compound  space group  system  measured  theory  remark  result
intermetallic ZrW₂  I4₁/amd  neutral W antisite on the Zr site, 24-atom supercell at -2.4% (001) epitaxial strain  -  DFT-PBE  -  electronic DOS in a window of about ±0.4 eV centered on the Fermi energy 0.503 states/eV per atom
Co (cobalt)  Fm3̄m  -  Co (cubic close-packed (fcc), nanocrystalline, Fm-3m): ordered moment = 1.8 μB (film, 21.6 nm, for Co, 300 K, SQUID magnetometry)  DFT (r2SCAN)  -  electronic DOS in a window of about ±0.4 eV centered on the Fermi energy 0.753 states/eV per atom; spin polarization around the Fermi energy -67.91 %; maximum atom-resolved spin moment 1.917 Bohr magnetons
Sn₂GeC  P4̄m2  -  -  DFT-PBEsol  -  electronic DOS in a window of about ±0.4 eV centered on the Fermi energy 0.205 states/eV per atom; ΔE_mix vs. F4̄3m SnC and F4̄3m SnGe 241.5 meV atom⁻¹
intermetallic Ti₅Ga₄  P6₃/mcm  Hf substituting for Ti (14-fold site), with 5% hafnium  -  DFT (LDA)  -  electronic DOS in a window of about ±0.4 eV centered on the Fermi energy 1.047 states/eV per atom
Si₃CSn₂  Imm2  -  -  DFT (r2SCAN)  -  electronic DOS in a window of about ±0.4 eV centered on the Fermi energy 0.149 states/eV per atom
TaMoSe₃Te  P3m1  I substituting for Te, on 1 of 4 sublattice sites  -  PBE+D3(BJ)  -  electronic DOS in a window of about ±0.4 eV centered on the Fermi energy 0.315 states/eV per atom
S-phase MgCuAl₂  -  Li substituting for Cu, with 12.5% lithium  -  PBE+D3  -  electronic DOS in a window of about ±0.4 eV centered on the Fermi energy 0.271 states/eV per atom
theta-CuGa2  P4/mmm  -  -  DFT-PBE  -  electronic DOS in a window of about ±0.4 eV centered on the Fermi energy 0.250 states/eV per atom
Mg5Al2  C2/m  -  -  DFT (r2SCAN)  -  electronic DOS in a window of about ±0.4 eV centered on the Fermi energy 0.354 states/eV per atom
MoSiC2  P63mc  Ta substituting for Mo, 5.56% Ta  -  DFT-PBE  doubtful: the cells may differ in a second way, such as a distortion that only some of them made, so their differences needn't come from the stated change  electronic DOS in a window of about ±0.4 eV centered on the Fermi energy 0.442 states/eV per atom
TaNb3As2P2  Cm  S substituting for P (next to 6 Nb), 16.7% S  -  DFT-PBEsol  -  electronic DOS in a window of about ±0.4 eV centered on the Fermi energy 0.255 states/eV per atom
CSi₇  R3  As substituting for Si (site 3 of 3), on 1 of 28 sublattice sites  -  DFT-PBEsol  -  electronic DOS in a window of about ±0.4 eV centered on the Fermi energy 0.211 states/eV per atom